Zn2AsI in R3m by PBEsol → bulk modulus 30 GPa
zincblende Si0.5Ge0.5 by MACE-MPA-0 (machine-learned potential) → shear modulus (Hill average) 42.90 GPa, Young's modulus (Hill average) 108.1 GPa, energy relative to the P3m1 structure 10.22 meV/atom
monoclinic Pt1 S4 V1 in C2/m, constrained to the VPtSe4 lattice by vdW-DF2 → density of states within about 0.2 eV of the Fermi level 0.458 states/eV per atom, spin polarisation near the Fermi level 68.69 %, largest spin moment on one atom 1.311 μB
LiCuB2C2 in Imm2 by PBEsol → lattice constant a 2.765 Å, lattice constant c 4.733 Å, density 3.987 g/cm³, mean distance to the nearest neighbour 1.752 Å, shortest distance from B to its first shell of neighbours 1.577 Å, longest distance from B to its first shell of neighbours 1.600 Å
trigonal C3 Ge3 Si4 Ta2 in P3m1 by optB88-vdW → density of states within about 0.4 eV of the Fermi level 0.371 states/eV per atom
cubic Br3 Rb1 Sn1 in Pm-3m, +1% biaxial strain parallel to (111) by r2SCAN → volume 39.5 Å³ per atom
Fe4CoNi in Pm by MEAM (force field) → lowest optical phonon at the zone centre (negative if imaginary) 71.65 cm⁻¹
trigonal Ge1 Si1 Sn1 in P3m1, uniaxial strain ε = -2% along [11-20] by r2SCAN → lattice constant a 4.170 Å, lattice constant c 10.27 Å, density 4.773 g/cm³, mean distance to the nearest neighbour 2.505 Å, shortest distance from Ge to its first shell of neighbours 2.408 Å, longest distance from Ge to its first shell of neighbours 2.634 Å
HfPdTe2S2 in P2/m by PBEsol → volume 22.3 Å³ per atom
YF3 in Pm-3m by PET-OMAD-S (machine-learned potential) → volume 20.3 Å³ per atom [observed: YF3 (Pnma): volume = 11.96 Å³/atom (diffraction)]
YSc2N3 in P-3m1 by revPBE → shear modulus (Hill average) 132.3 GPa, Young's modulus (Hill average) 315.9 GPa, elastic constant C11 353.8 GPa, elastic constant C12 87.88 GPa, elastic constant C13 73.75 GPa, elastic constant C33 369.9 GPa
K2NiF4-type Ca2SiO4, +2% biaxial strain parallel to (110) by PBEsol (remark: without LO-TO splitting) → highest zone-center phonon frequency 732 cm⁻¹
monoclinic ordered Ge1.5Si1.5N4 in Pm, +1.5% shear deformation between [100] and [010] by PBEsol → mean electron effective mass 0.38 electron masses
alpha-CdSO4 in Pmn21 by AM05 → mean electron effective mass 0.43 electron masses
Cl2 N1 P1 Sn2, 2D sheet by r2SCAN → hole mass (harmonic mean over directions) 0.272 m_e
Rb3CuO2 in R-3c, +0.75% shear strain between [0001] and [11-20] by PBE → calculated smallest direct gap 1.461 eV